According to vdW-DF, LaGaH4F2 in I4/mmm has a hole effective mass m_h* harmonically averaged over directions of 0.553 m0. At the DSH level, CO2 phase III (at 6 GPa) shows a computed band gap of 11.40 eV. According to HSE06 hybrid DFT, Li2MnSnSe4 in I-4 (+3% biaxial strain in the (110) plane, other dimensions held) has a computed band gap of 2.42 eV. In experiments on unstrained Li2MnSnSe4 (orthorhombic), the band gap is 2.03 eV. According to DD-r²SCANH, C3H6N6O5 in P2_1/c (at 3 GPa) has a computed band gap of 4.48 eV. At the DSH level, C8H6N2S6 in P2_1/c (at 1 GPa) shows a computed band gap of 1.41 eV. According to rev-vdW-DF2, TaSe2 (tantalum selenide) in Fmm2 has a volume of 22.6 Å3/atom. When TaSe2 (P63/mmc) is measured, the volume is 21.67 Å³/atom (diffraction). According to optB88-vdW, rocksaline MgMoN2 has a CBM effective mass of 0.61 m0. According to HSE06 hybrid DFT, HfTiSi2C4 in P3m1 has a photon energy at which the absorption coefficient reaches 10 μm⁻¹ of 1.834 eV, an optical reflectivity at a wavelength of 589 nm of 36.92 %, an index of refraction at 589 nm of 3.685, an absorption index k at 589 nm of 1.190, an index of refraction at 193 nm of 2.954 and an absorption index k at 193 nm of 1.872. At the LDA (VWN) level, the Nb-Zn compound Nb4Zn3 in P6/mmm (on the lattice of Nb4Al3) (remark: doubtful) shows an electronic density of states near the Fermi level (within about 0.2 eV) of 0.670 states/eV per atom. According to DFT (PBEsol), MnN (manganese nitride) in I4/mmm has a volume of 8.5 Å3/atom. At the r2SCAN meta-GGA level, Pt2Al in P63/mmc shows a heat of formation of -0.84 eV per atom. In the lab, Pt2Al (Pmma) shows a formation enthalpy of -264 kJ/mol (quoted from the de Boer 1988 and Pretorius 1991 compilations). At the DFT (PBEsol) level, Mn5Te4 in I4/m shows a volume of 18.4 Å3/atom. According to HISS+SOC, Rh2AgGe (rhodium silver germanide) in Pm-3m (remark: doubtful: it includes the strain energy of another functional's geometry) has an energy relative to the Fm-3m ordering of -61.46 meV per atom. According to PET-OMat-S (machine-learned potential), ScCoF6 (scandium cobalt fluoride) in R-3 has an elastic constant C44 of 45.36 GPa, a ν_H of 0.057, a longitudinal sound velocity v_l (polycrystalline) of 4.480 km/s, a transverse wave speed c_T in a polycrystalline solid of 3.070 km/s and a Debye temperature derived from elastic moduli of 419.6 K. At the r2SCAN meta-GGA level, the Ru-Ga compound Ru7Ga3 in C2/m shows a volume of 13.7 Å3/atom. At the r²SCAN+SOC level, the Nb-Mo compound Nb3Mo5 in P4/mmm shows a heat of formation of -0.13 eV per atom.